Calculated properties

alpha-PbO2-type GeO2 (space group Pbcn) by PET-MAD-S 1.6+D3(BJ) (machine-learned potential) => volume per atom 9.1 A^3/atom; vs expt.: GeO2 (P42/mnm): volume = 9.22 Å³/atom (diffraction)
SnZnNb4C2 (space group No. 187) by LDA => volume per atom 14.8 A^3/atom
rutile SnO2 (space group P42/mnm), -3% biaxial strain in the (110) plane by rigid-ion Morse (force field) => volume per atom 11.4 A^3/atom; vs expt.: unstrained SnO2 (P42/mnm): volume = 11.92 Å³/atom (diffraction)
VCsN2 (space group No. 227) by PET-OMat-S (machine-learned potential) => volume per atom 18.5 A^3/atom
WNbCSn (space group No. 164) by r2SCAN => volume per atom 15.3 A^3/atom
Ni2CuW (space group No. 119) by r2SCAN => volume per atom 11.9 A^3/atom
LiS (space group No. 2) by r2SCAN => volume per atom 17.9 A^3/atom
ZnAg2SiS4 (space group No. 121) by PBEsol => volume per atom 20.2 A^3/atom